| Formula | Space group | System | Theory | Remark | Result | observed |
|---|---|---|---|---|---|---|
| rhombohedral Be<sub>3</sub>Zn<sub>2</sub>Se<sub>2</sub>Te<sub>3</sub> | R3m, no. 160 | - | PET-OMat-S (machine-learned potential) | - | volume per atom 23.2 A^3/atom | - |
| TaCo2Al | Fm-3m | - | EAM (force field) | without LO-TO splitting | ω<sub>max</sub>(Γ) 277 1/cm | - |
| monoclinic SrAs<sub>3</sub> | C2/m, no. 12 | - | GGA-PBEsol | - | min. optical phonon freq. at Γ (imag. as negative) 44.31 1/cm | - |
| orthorhombic ordered In<sub>0.6</sub>Ga<sub>0.4</sub>As | Imm2, no. 44 | - | r2SCANh | - | computed lowest direct band-gap energy E<sub>dir</sub> 0.731 eV | - |
| orthorhombic In<sub>2</sub>Al<sub>2</sub>PSb<sub>3</sub> | Pmm2, no. 25 | - | MACE-MPA-0 (machine-learned potential) | - | polycrystalline shear wave velocity 2.165 km/s; Debye temperature from elastic wave velocities 231.9 K | - |
| hexagonal V<sub>2</sub>PdN | P6<sub>3</sub>/mmc, no. 194 | - | HISS | - | computed bandgap energy 0.00 eV | - |
| tetragonal Mg<sub>3</sub>BN<sub>3</sub> | P4/mmm, no. 123 | under uniaxial strain of -1.2% in the [110] direction | MS1 | - | volume per atom 10.6 A^3/atom | unstrained Mg3BN3 (P63/mmc): volume = 12.46 Å³/atom (diffraction) |
| hexagonal ScRh<sub>3</sub>B<sub>2</sub> | P6/mmm, no. 191 | - | r²SCAN | without LO-TO splitting | ω<sub>max</sub>(Γ) 637 1/cm | - |
| tetragonal VPd<sub>7</sub> | I4/mmm, no. 139 | under uniaxial strain of -1% in the [110] direction | TASK | - | DOS within ~0.2 eV of E<sub>F</sub> 0.864 states/eV per atom | - |
| orthorhombic MgGaAsO | Pca2<sub>1</sub>, no. 29 | - | HSE | - | E<sub>f</sub> -1.33 eV per atom | - |
| tetragonal LaCu<sub>2</sub>P<sub>2</sub> | I4/mmm, no. 139 | - | PET-OMat-S (machine-learned potential) | without LO-TO splitting | ω<sub>max</sub>(Γ) 272 1/cm | - |
| SrCd3C4N8 | R-3m | - | r²SCAN | doubtful: two programs disagree under PBEsol | average κ<sub>L</sub> at 300 K 3.495 W/(m·K); c-axis κ<sub>lat</sub> at 300 K 3.808 W/(m·K); mean phonon thermal conductivity κ<sub>ph</sub> at 300 K, excluding phonon-isotope scattering 3.507 W/(m·K) | - |